First-principles data

ordered In0.5Sc0.5N [#156], uniaxially strained by -1% along [1-100] / GW (G0W0@LDA) / calculated bandgap 2.3 eV
Ni3Fe [#59], [100]–[001] shear strain: +1.5% / PW91 / electronic density of states near the Fermi level (within about 0.2 eV) 0.850 states/eV per atom / DOS spin polarization near EF -62.69 % / highest spin magnetic moment among all atomic sites 2.736 μ_B; vs observed: unstrained Ni3Fe (Pm-3m): ordered moment 3 μB (for Fe, ordered alloy, approximate value, neutron scattering)
Co3Si [#194], AFM, alternating (0001) planes / PBEsol / ρ 8.434 g/cm^3 / mean nearest-neighbour (NN) spacing 2.407 Å
In2AlP3 [#156], uniaxially strained by -0.8% along [0001] / GFN1-xTB (tight binding) / strain-induced change in total energy 0.459 meV per atom / uniaxial stress σ (positive in tension) -0.689 GPa
Ba2ZnTeO6 [#225], -1% biaxial strain parallel to (001) / PET-OMAD-S (machine-learned potential) / strain-induced change in total energy 1.567 meV per atom / half-trace of the in-plane stress tensor (compression negative) -1.899 GPa
Pt2CuAl [#123], +3% uniaxial deformation along [110], cell otherwise fixed / EAM (force field) (remark: doubtful: it relaxed to a cell whose proportions differ from the given one's by over 8%) / strain-induced change in total energy 11.17 meV per atom / uniaxial stress σ (positive in tension) 8.226 GPa
ZrPtS4 [#10], +0.75% biaxial strain parallel to (100) / PET-OMAD-S+D3(BJ) (machine-learned potential) / volume per atom 18 Å³ per atom
NiAs-type MnSe [P63/mmc], +1% biaxial strain in the (0001) plane / PBE / volume per atom 19 Å³ per atom; vs observed: unstrained MnSe (P63mc): volume 24.70 Å³/atom (diffraction)
ordered Hf0.25Zr0.75O2 [#1], -4.5% biaxial strain parallel to (001) / HSE06@PBE / calculated direct band gap 6.100 eV
TaP [#186] / r2SCAN / ρ 8.998 g/cm^3 / mean nearest-neighbour (NN) spacing 2.405 Å / lattice parameter a 3.452 Å / unit-cell edge length c 7.578 Å / average nearest-neighbor distance at the 4-coordinate P site 2.421 Å; vs observed: TaP (I41md): density 11.143 g/cm³ (X-ray)
AlNbO4 [#60], -2.4% biaxial strain parallel to (001) / r2SCAN / lowest zone-center optical phonon frequency (negative if imaginary) 94.78 cm-1 / mean high-frequency relative permittivity 5.017 / static refractive index n(0) averaged over directions 2.240
Cd3Ga2SnO8 [#8], +1.2% biaxial strain parallel to (001) / r²SCAN+rVV10 / electron effective mass 0.20 m_0
GeSb2Se4, two-dimensional (2D) nanosheet / PBE (remark: doubtful) / EA 4.7 eV
ScGe2TaO6 [#225] / HSE06 / calculated bandgap 2.8 eV
GaAl4As5 [I-4], on the lattice of GaAl4P5 / HSE06@PBE / calculated bandgap 2.0 eV
Mg3SSeTe [#156], 1 GPa / HSE03 / calculated direct band gap 2.095 eV
ScLuO3 [#146] / PBE / direction-averaged hole mass mh (harmonic mean) 1.318 m_0 / relative energy vs. R32 ordering -10.70 meV per atom
ordered Ga0.5Al0.5P [#156] / LDA / lattice parameter a 3.813 Å / unit-cell edge length c 6.281 Å / ρ 3.332 g/cm^3 / mean nearest-neighbour (NN) spacing 2.339 Å / shortest Al nearest-neighbour distance 2.338 Å / maximum first-shell bond length around aluminum 2.358 Å
ReWS4 [#187] / PBE+D3(BJ) / electronic density of states near the Fermi level (within about 0.2 eV) 0.598 states/eV per atom
SrPbTi2O6 [#123], +1% biaxial strain parallel to (001) / r²SCAN+rVV10 (remark: doubtful) / direction-averaged hole mass mh (harmonic mean) 1.486 m_0
Li2ZrMoO4 [#187], +3% (0001) biaxial strain, out-of-plane dimension fixed / MACE-MPA-0 (machine-learned potential) / strain-induced change in total energy 21.66 meV per atom / half-trace of the in-plane stress tensor (compression negative) 10.61 GPa
NiAs-type TiS, uniaxially strained by -0.8% along [0001] / PBEsol / average lateral strain 0.279 %
ordered Mg0.5Zn0.5Cu3 [#123] / PET-OMAD-S (machine-learned potential) (remark: without LO-TO splitting) / highest Γ-point phonon frequency 310 cm-1
γ-HMnO2 [P21/c], +0.75% shear strain between [100] and [010] / mBJ / magnetic moment 0.0 μB/atom
ordered Ge0.75Sn0.25 [#156] / GFN1-xTB (tight binding) / lowest zone-center optical phonon frequency (negative if imaginary) 38.30 cm-1
PbZrO3 [#38], [001]–[010] shear strain: +2.25% / PBEsol / calculated direct band gap 2.735 eV
NaLiNbO2 [#156] / PBEsol / electronic density of states near the Fermi level (within about 0.2 eV) 0.340 states/eV per atom
AgZn3B [#191], 6 GPa / BLYP (remark: doubtful) / electronic density of states near the Fermi level (within about 0.2 eV) 0.193 states/eV per atom
ordered Hf0.6Zr0.4N [#12], uniaxially strained by -2.4% along [001] / SevenNet-0 (machine-learned potential) / strain-induced change in total energy 6.898 meV per atom / uniaxial stress σ (positive in tension) -7.844 GPa
ordered NiGe0.5Si0.5 [#4], -1.2% biaxial strain parallel to (001) / PBEsol / volume per atom 12 Å³ per atom
ordered Cd0.5Zn0.5SnO3 [#146], +3% biaxial strain parallel to (10-10) / PBEsol / strain-induced change in total energy 11.95 meV per atom / half-trace of the in-plane stress tensor (compression negative) 4.633 GPa
ordered Sn0.5Ge0.5Bi2Se4 [#12] / HSE06@PBE (remark: doubtful: the step to a band edge, which was taken from another method's bands, may not hold here) / calculated direct band gap 0.531 eV